PET-OMat-S (machine-learned potential) gives BaSn2S3 [C2/c] a mean atomic volume of 33.6 Å^3/atom. When BaSn2S3 (P21/m) is measured, the volume is 26.70 Å³/atom (diffraction).